Formula  Symmetry  System  Theory  Remark  Result  expt.
Pd2Pt4Ge3  Amm2, no. 38  -  PET-OMat-S (machine-learned potential)  -  shear modulus (Hill average) 32.12 GPa; Young's modulus (Hill average) 90.64 GPa  -
ordered Al0.5Ga0.5N  R-3m, no. 166  -  DFT (PBE)  -  shear modulus (Hill average) 164.6 GPa; Young's modulus (Hill average) 399.1 GPa; Poisson's ratio (Hill average) 0.213; longitudinal speed of sound in a polycrystal 8.892 km/s; transverse speed of sound in a polycrystal 5.371 km/s; elastic Debye temperature 847.5 K  -
HfSnS4  -  slab model of the (110) surface, ~8 Å thick ({100} of the parent cubic lattice), outermost S replaced by O  DFT (LDA)  -  ionization potential 6.10 eV  -
InS  -  Ge_{In} defect in a sheet, Ge doping level: 12.5%  DFT (LDA)  doubtful  work function 4.76 eV  -
ordered Hf0.5Ti0.5O2  Pc, no. 7  (010) slab, 15.8 Å thick film  DFT (PBEsol)  -  ionization potential 7.94 eV  -
rutile-type CrO2  -  (001) slab, 5.8 Å thick film  DFT (PBE)  doubtful  largest spin moment on one atom 2.722 μB  -
Pt2SSeTe2  Pm  -  DFT (r2SCAN)  -  density of states within about 0.4 eV of the Fermi level 0.301 states/eV per atom  -
ordered Mg0.5Zn0.5O  P4/mmm, no. 123  (110) slab, 8.4 Å thick film  DFT (PBE)  -  calculated smallest direct gap 2.912 eV  Mg0.5Zn0.5O (alloy, P63mc): band gap = 4.5 eV (film)
tetragonal HfO2  -  (100) slab, 3.6 Å thick film  vdW-DF-cx  doubtful: it includes the strain energy of another functional's geometry  surface energy 1.29 J/m²  -
Li4NF  I41/a, no. 88  (001) slab, 4.9 Å thick film  DFT (PBEsol)  -  surface energy 0.76 J/m²  -
ordered Sn0.5Si0.25Ge0.25O2  Imm2, no. 44  -  rigid-ion Morse (force field)  -  highest zone-centre vibration of the computed cell 972.1 cm⁻¹  -
Mo6PtAl  Pm-3, no. 200  neutral v_{Pt} defect, 32 atoms/cell  DFT (PBE)  -  mean outward shift of the defect site's first shell of neighbours -0.059 Å; largest shift of a host atom 0.060 Å  -
Hf3Ti3N4  R32  neutral N interstitial, 40-atom cell, from the pure elements  PET-OMAD-S (machine-learned potential)  -  defect formation energy -2.98 eV  -
MgCd3Zn2S6  C2  -  DFT (r2SCAN)  doubtful: it includes the strain energy of another functional's geometry  energy of formation -0.98 eV per atom  -
ordered In0.25Ga0.375Al0.375N  Pm, no. 6  neutral Al_{Ga} defect (site 1 of 3), vs. pure elements, 32 atoms/cell  DFT (PBEsol)  -  defect formation energy -1.68 eV  -
alpha-cristobalite SiO2  P41212  Sb substituting for Si, 12.5% Sb  DFT (PBEsol)  -  net spin moment of the cell 1 μB; largest spin moment on one atom 0.212 μB  -
Sn2PtS4Se2  P-3m1, no. 164  P_{S} defect (next to 3 Sn), 1-in-16 replacement  rev-vdW-DF2  doubtful: the moment doesn't fit the electron count, so bands are partly filled on this k-mesh  net spin moment of the cell 0.556 μB; largest spin moment on one atom 0.046 μB  -
ordered Sn0.125Si0.875  P-43m, no. 215  neutral v_{Sn} defect, Si-rich environment, 32 atoms per supercell  AM05  doubtful: it includes the strain energy of another functional's geometry  defect formation energy 4.07 eV  -
TiPtSi2  Pmn21, no. 31  (100) slab, 5.3 Å thick film  DFT (PBE)  -  work function 4.27 eV  -
TiHfCN  P4/mmm, no. 123  -  DFT (PBEsol)  without LO-TO splitting  top optical phonon 621 cm⁻¹  -
r-BN  R3m, no. 160  isolated sheet, 4-layer slab  vdW-DF2  -  cleavage energy 0.45 J/m²  -
MoSi2-type AlAu2  -  neutral v_{Au} defect, 27 atoms/cell  DFT (PBE)  -  density of states within about 0.4 eV of the Fermi level 0.288 states/eV per atom  -
ZnO  Imm2  neutral O interstitial, under -4.5% of biaxial strain in the (110) plane, 32-atom cell, O-rich  DFT (PBE)  doubtful: it includes the strain energy of another functional's geometry  defect formation energy 2.61 eV  -
defect chalcopyrite CdIn2Se4  I-4  -  DFT (PBEsol)  -  hole mass (harmonic mean over directions) 0.219 m_e  -